Simulation summary

CaMgAgAu (Cm, No. 8) / PET-OMat-S (machine-learned potential) / mean atomic volume 23 Å³ per atom
In4AlP4As (Imm2), +1.5% biaxial strain in the (010) plane / GGA-PBEsol / mean atomic volume 25 Å³ per atom
Al$_2$GaN$_3$ (P$\bar{3}$m1, No. 164) / PET-OMAD-S (machine-learned potential) / mean atomic volume 9 Å³ per atom
Hf2TaSn (Ama2) / GGA-PBEsol / mean atomic volume 20 Å³ per atom
ordered Sn$_{0.1}$Ge$_{0.9}$ (Cm, No. 8) / HSE06 / mean atomic volume 24 Å³ per atom
ordered MgS$_{0.2}$Te$_{0.8}$ (I$\bar{4}$m2, No. 119) / GGA-PBEsol / mean atomic volume 31 Å³ per atom
TlInS (Cmcm, No. 63) / PET-OMAD-S (machine-learned potential) / mean atomic volume 27 Å³ per atom
P$_2$S (P2$_1$/m, No. 11) / rVV10 / mean atomic volume 21 Å³ per atom
Nb$_5$In (P$\bar{6}$2m, No. 189) / PET-OMat-S (machine-learned potential) / mean atomic volume 19 Å³ per atom
SnGeSi$_4$ (P3m1, No. 156), at 2 GPa / GFN1-xTB (tight binding) / mean atomic volume 23 Å³ per atom
Pt$_5$AlSn (P4/mmm, No. 123) / PET-OMat-S (machine-learned potential) / mean atomic volume 17 Å³ per atom
Cu2Sb-type manganese aluminum germanide (P4/nmm, No. 129), +1% biaxial strain in the (110) plane / GGA-PBEsol / mean atomic volume 15 Å³ per atom; vs experiment: unstrained MnAlGe (P4/nmm): volume 15.15 Å³/atom (diffraction)
LaO$_2$ (C2/m, No. 12) / LDA / mean atomic volume 15 Å³ per atom
orthorhombic platinum monosilicide (Pnma, No. 62), +3% biaxial strain in the (100) plane / mBEEF / mean atomic volume 15 Å³ per atom; vs experiment: unstrained PtSi (Pnma): volume 14.79 Å³/atom (diffraction)
ZrNi$_4$Zn (F$\bar{4}$3m, No. 216) / MS-B86bl / mean atomic volume 13 Å³ per atom
CsKSe (P4/nmm, No. 129) / r²SCAN / mean atomic volume 40 Å³ per atom
CuAu2Zn3 (P4/mmm) / HSE06 / mean atomic volume 15 Å³ per atom
In4AlAs5 (I-4m2) / GAM / mean atomic volume 29 Å³ per atom
NbB4 (C2/m) / GGA-PBEsol (remark: doubtful: it relaxed to a cell whose proportions differ from the given one's by over 8%) / mean atomic volume 9 Å³ per atom
ZnCrF6 (R-3) / r²SCAN+rVV10 / mean atomic volume 11 Å³ per atom
ordered Sn$_{0.25}$Ge$_{0.625}$Si$_{0.125}$ (P3m1, No. 156), -1.5% uniaxial strain along [0001] / GGA-PBEsol / mean atomic volume 25 Å³ per atom
K$_2$PdH$_6$ (Fm$\bar{3}$m, No. 225) / PET-OMAD-S (machine-learned potential) / mean atomic volume 15 Å³ per atom
Pt$_8$Ga (I4/mmm, No. 139) / PET-OMat-S (machine-learned potential) / mean atomic volume 15 Å³ per atom
PbSnS$_2$ (R$\bar{3}$m, No. 166), +0.5% biaxial strain in the (0001) plane / MS1 / mean atomic volume 26 Å³ per atom